At the HSE06 level, VAlY2O7 [Cm] shows a computed smallest direct gap of 4.444 eV.
According to LDA, GeSi2O6 [C222] (+0.8% uniaxial strain along [100]) has a computed smallest direct gap of 4.329 eV.
According to MS2, a 2D sheet of ordered In0.5Ga0.5Se has a computed smallest direct gap of 2.109 eV.
As measured, TiBaO3 (P4mm) at ambient pressure has a smallest direct gap of 3.05 eV (298 K, optical absorption). According to GW (G0W0@PBE), tetragonal TiBaO3 (at 4 GPa) has a computed smallest direct gap of 3.566 eV.
In the lab, InP0.4As0.6 (alloy, F-43m) shows a band gap of 0.79 eV (film, 77 K, photoluminescence). According to HSE06, ordered InP0.4As0.6 [C2] has a computed smallest direct gap of 0.766 eV.
When In0.6Al0.4P (alloy, P63mc) is measured, the band gap is 2.23 eV (nanostructure, 300 K, photoluminescence). At the revPBE+D3 level, ordered In0.6Al0.4P [I-4m2] (+2% biaxial strain in the (001) plane) shows a computed smallest direct gap of 1.322 eV.
At the PBE+D4 level, Al3P2As [P3m1] shows a computed smallest direct gap of 1.788 eV.
According to HSE06@PBE, ZnBe3O4 [Amm2] (+2.25% uniaxial strain along [010], other dimensions held) has a computed smallest direct gap of 5.356 eV.
At the GW (G0W0@LDA) level, ordered Sc0.5In0.5N [P4/mmm] shows a computed smallest direct gap of 1.980 eV.
According to LDA, β-K2CO3 [C2/c] has a computed smallest direct gap of 3.712 eV.
According to HSE06@PBE, Zn5MgO6 [R3] (at 4 GPa) has a computed smallest direct gap of 2.962 eV.
At the GW (G0W0@PBEsol) level, ZnBaPF [P4/nmm] shows a computed smallest direct gap of 1.187 eV.
According to r2SCAN, ZrPbSr2O6 [Fm-3m] has a computed smallest direct gap of 3.226 eV.
At the rVV10 level, Ti2SrPbO6 [P4mm] (-3% uniaxial strain along [110]) (remark: doubtful: it relaxed to a cell whose proportions differ from the given one's by over 8%) shows a computed smallest direct gap of 2.226 eV.
At the HSE06@PBE level, Al3GaIn2N6 [Cm] shows a computed smallest direct gap of 2.880 eV.
At the PBEsol level, ordered MgSe0.8Te0.2 [I-4m2] shows a computed smallest direct gap of 1.972 eV.
At the revPBE+D3 level, ZnSnF6 [Pm] (-1% biaxial strain in the (100) plane) shows a computed smallest direct gap of 1.675 eV.
At the HSE06@PBE level, Mo2WS6 [Cm] (-0.75% uniaxial strain along [010]) shows a computed smallest direct gap of 1.816 eV.
At the GW (G0W0@PBE) level, 3R-MoS2 [R3m] (-0.75% biaxial strain in the (0001) plane) shows a computed smallest direct gap of 2.405 eV.
At the TASK level, AlInGaScO6 [Cm] (+1.6% uniaxial strain along [010]) shows a computed smallest direct gap of 4.706 eV.
According to GW (G0W0@PBEsol), Al2GaScN4 [P3m1] (+0.75% biaxial strain in the (0001) plane) has a computed smallest direct gap of 4.432 eV.
At the HSE06 level, CuLiO [C2/c] (at 2.5 GPa) shows a computed smallest direct gap of 1.388 eV.
At the HSE06@PBE level, HgCsAs3O6 [R3] shows a computed smallest direct gap of 3.069 eV.
When In0.5Ga1.5O3 (alloy, monoclinic beta-Ga2O3 type (dominant), C2/m) is measured, the band gap is 4.55 eV (film). According to PBEsol, InGa3O6 [R3] (-2.4% biaxial strain in the (0001) plane, other dimensions held) has a computed smallest direct gap of 2.636 eV.
At the PBEsol level, antifluorite Li2Te [Fm-3m] (at 1 GPa) shows a computed smallest direct gap of 3.259 eV.
According to HSE03, Cd4PTe2Br [Pmm2] (+2.4% uniaxial strain along [100], other dimensions held) has a computed smallest direct gap of 0.947 eV.
At the HSE06 level, a 2D sheet of GeBiSbTe4 (+2% biaxial strain in its plane) shows a computed smallest direct gap of 0.683 eV.
Experiment gives WO3 (P21/c) a smallest direct gap of 3.5 eV (direct optical gap, photoelectrochemical). At the PBEsol level, hexagonal WO3 [P6/mmm] shows a computed smallest direct gap of 1.340 eV.
At the HSE06@PBE level, Al3LuLa2O9 [Cmmm] shows a computed smallest direct gap of 5.351 eV.
Experimentally, HfO2 (phase not stated) has a smallest direct gap of 5.9 eV. According to PBE0@PBE, anatase HfO2 has a computed smallest direct gap of 7.299 eV.
According to HSE06@PBE, Cd3ZnSSe3 [Cm] has a computed smallest direct gap of 1.550 eV.
At the LDA level, PbSnCs2Cl3Br3 [Pm] (at 4.5 GPa) (remark: doubtful: it relaxed to a cell whose proportions differ from the given one's by over 8%) shows a computed smallest direct gap of 1.432 eV.